Calculated properties

Formula, Symmetry, System, Functional, Remark, Result, measured
stannite Cu2HgSnSe4, I-42m, "In substituting for Sn, 1 in 5", DFT (PBEsol), -, substitution energy -0.25 eV, -
Na2YbCdSb2, #26, "Ag at the Cd position, site fraction 1/4", hybrid DFT (HSE06), doubtful; 4f moments left out, net spin moment of the cell 0.000 μB; largest spin moment on one atom 0.000 μB, -
Tl2HgSnTe4, #121, "(100) surface plane, slab thickness = 4.2 Å", PET-OMAD-S (machine-learned potential), -, surface energy 0.21 J/m², -
TaMo7, #166, "(10-10) surface plane, slab thickness = 6.4 Å", r2SCAN+D3(BJ), doubtful: it includes the strain energy of another functional's geometry, surface energy 3.82 J/m², -
LuRhSn, #189, "(10-10) surface plane, slab thickness = 13.0 Å", DFT (r2SCAN), -, work function 3.87 eV, -
Ag5Cu3, I4mm, "(100) surface, 9.9 Å film", DFT (PBEsol), -, work function 4.41 eV, -
3R-molybdenum(IV) sulfide, -, -, GLLB-SC, -, hole mass (harmonic mean over directions) 0.733 m_e, "MoS2 (2H, P63/mmc): hole mass = 0.8 m_e (in the basal plane, 20 K, ARPES)"
Mg4ZnCdO6, #6, -, SevenNet-l3i5+D3(BJ) (machine-learned potential), -, formation energy -2.25 eV per atom, -
ZnWSe4, #30, -, DFT (PBEsol), -, reflectance at 589 nm 51.76 %; refractive index at 589 nm 2.481; extinction coefficient at 589 nm 2.908; refractive index at 193 nm 1.926; extinction coefficient at 193 nm 1.851, -
PtGeS2Se, C2/m, -, r2SCAN+rVV10, -, formation energy -0.45 eV per atom, -
Pt8Cu, #139, -, EAM (force field), -, bulk modulus 280 GPa, -
TaZnAl2, #123, "neutral Ta vacancy, supercell of 32 atoms", DFT (LDA), -, density of states within about 0.4 eV of the Fermi level 0.331 states/eV per atom, -
Sr2Pd3AuGa4, P-4m2, "Al substituting for Ga (site 1 of 3), 1 in 16", MACE-MPA-0 (machine-learned potential), -, substitution energy -0.07 eV, -
Li2B2S5, #63, "Ge at the B position, site fraction 1/8", TASK, -, net spin moment of the cell 1 μB; largest spin moment on one atom 0.199 μB, -
V4AlSe8, #216, "(001) surface plane, slab thickness = 15.1 Å", DFT (PBEsol), -, density of states within about 0.2 eV of the Fermi level 0.397 states/eV per atom; spin polarisation near the Fermi level 9.46 %; largest spin moment on one atom 1.309 μB, -
TaVO5, #26, "neutral O vacancy (site 2 of 5), supercell of 28 atoms", DFT (r2SCAN), -, mean outward shift of the defect site's first shell of neighbours 0.103 Å; largest shift of a host atom 0.518 Å, -